Within DFT-PBE, AuIn$_2$Sn$_2$ (C2/c) (+3.6% axial strain in the [001] direction) is found to have a distance from tin to the furthest atom in its first coordination sphere of 3.135 Å and an average Poisson strain of -1.267 %.

Within DFT-PBEsol, C15 Cu$_2$Mg (-0.75% biaxial strain parallel to (111)) is found to have an atomic volume of 13.8 Å^3/atom. Experiment gives unstrained Cu2Mg (Fd-3m) a volume of 14.42 Å³/atom (diffraction).

AlGa$_4$N$_6$Y (P3m1) was studied in DFT-PBE, where its direction-averaged hole mass m$_h$ (harmonic mean) equals 0.609 m_0.

NbWAsP3 (Cm) (+1.2% biaxial strain in the (001) plane) was studied in PET-OMAD-S (machine-learned potential), where its elastic strain energy equals 3.853 meV atom⁻¹ and its average in-plane stress (tensile positive) equals 3.302 GPa.

As$_2$BaCuFe (F222) was studied in PET-OMat-S (machine-learned potential), where its θ$_D$ from elastic constants equals 248.9 K.

A freestanding sheet of MoS$_2$Se$_2$W (under an in-plane biaxial strain of +2.25%) was studied in DFT-PBE, where its ionization potential equals 5.46 eV.

Al$_5$As$_3$PSb (R3m) was studied in SevenNet-l3i5 (machine-learned potential), where its frequency of the lowest Γ-point optical mode (negative values denote imaginary frequencies) equals 44.69 cm⁻¹.

NbP$_2$Ta (Pc) (Pc ordering, 75% unlike pairs) was studied in PET-OMAD-S (machine-learned potential), where its ΔE vs. C2 order equals 0.210 meV atom⁻¹.